| Crystal | Space group | System | Method | Remark | Computed E_gap [eV] | measured |
|---|---|---|---|---|---|---|
| Au3TaTe4 | P-42m, #111 | - | r²SCAN-L | - | 0.00 | - |
| GeSiC | I-4m2, #119 | - | HSE | doubtful | 0.21 | - |
| rhombohedral Ba2BiTaO6 | - | - | GW (G0W0@PBEsol) | - | 3.55 | Ba2BiTaO6 (R-3): band gap = 3.2 eV (film, 40 nm, optical absorption) |
| Pt5TiGe3 | Amm2, #38 | - | r²SCAN | - | 0.00 | - |
| C3H7NO2Se | P2_12_12_1, #19 | same cell size and shape as C3H7NO2S | r²SCAN+D3(BJ) | - | 4.66 | - |
| In2SnF4 | I4/mmm | on the lattice of In2PbF4 | evGW0@r²SCAN | - | 2.35 | - |
| VAu4 | I4/m, #87 | 120° spin spiral | GGA-PBEsol | - | 0.00 | - |
| VCo2Si3 | R3m | +1% uniaxial strain along [0001] | r²SCAN | - | 0.00 | - |
| Ag3AuSe6 | P-1, #2 | - | HSE12 | - | 0.00 | - |
| CuTi2Sb3 | P-4m2, #115 | same cell size and shape as CuTa2Sb3 | r²SCAN | - | 0.00 | - |
| Ca2Pd3As | R-3m, #166 | same cell size and shape as Ca2Ni3As | r²SCAN | - | 0.00 | - |
| Fe10CoPd | C2/m, #12 | ε_[010] = -2%, uniaxial | HSE | - | 0.00 | - |
| ordered Ta0.5Nb0.5Rh3 | P4/mmm, #123 | (001)-plane biaxial strain: -3% | HSE | - | 0.00 | - |
| Co4PdCu | P-6, #174 | same cell size and shape as Co4NiCu | HSE | - | 0.00 | - |
| PtTl2F6 | P-3m1, #164 | - | BEEF-vdW | - | 2.31 | - |
| TiAsO4F | C2/m, #12 | - | SCAN | - | 3.47 | - |